When Mg(BF4)F (C2/c, no. 15) is calculated with DFT-r2SCAN, the average volume per atom is 12 Å³ per atom.
We ran r2SCANh on Ga24ZrGe5O48 (P2/m, no. 10) and found that its average volume per atom is 11 Å³ per atom.
We ran DFT-r2SCAN on MgVO3 (Cmcm, no. 63) and found that its average volume per atom is 14 Å³ per atom. As measured, MgVO3 (Cmmm) has a volume of 13.88 Å³/atom (diffraction).
When La4YIrSb2 (Pnma, no. 62) (without spin polarization) is calculated with DFT-r2SCAN, the average volume per atom is 30 Å³ per atom.
We ran r2SCAN+rVV10 on PdB12S11O54 (P1, no. 1) and found that its average volume per atom is 11 Å³ per atom.
When Ta4MoC4 (I4/m) is calculated with DFT-r2SCAN, the average volume per atom is 12 Å³ per atom.
When ScHfN (P3m1, no. 156) is calculated with DFT-r2SCAN, the average volume per atom is 16 Å³ per atom.
We ran DFT-r2SCAN on RbTl3O5 (Pnma, no. 62) and found that its average volume per atom is 17 Å³ per atom.
When Sr24Ti7O36(CO4) (I-4m2) is calculated with r2SCANh, the average volume per atom is 15 Å³ per atom.
We ran DFT-r2SCAN on ThNi2Zn3 (P6/mmm) and found that its average volume per atom is 16 Å³ per atom.
We ran DFT-HSE06 on Ba4Mo3O10 (P2_1, no. 4) and found that its average volume per atom is 15 Å³ per atom.
When Ti3NiZn2 (P4mm) is calculated with r2SCAN+rVV10, the average volume per atom is 15 Å³ per atom.
We ran DFT-HSE06 on Ba4Ta2O9 (P321, no. 150) and found that its average volume per atom is 17 Å³ per atom. Experimentally, Ba4Ta2O9 (P63/m) has a volume of 17.83 Å³/atom (diffraction).
We ran DFT-r2SCAN on FeCo10B3 (Fm-3m) and found that its average volume per atom is 10 Å³ per atom.
We ran DFT-r2SCAN on Ca6Pt5 (Immm, no. 71) and found that its average volume per atom is 23 Å³ per atom.
We ran HSE06+D3 on Ag2MgGeTe4 (I-42m, no. 121) and found that its average volume per atom is 30 Å³ per atom.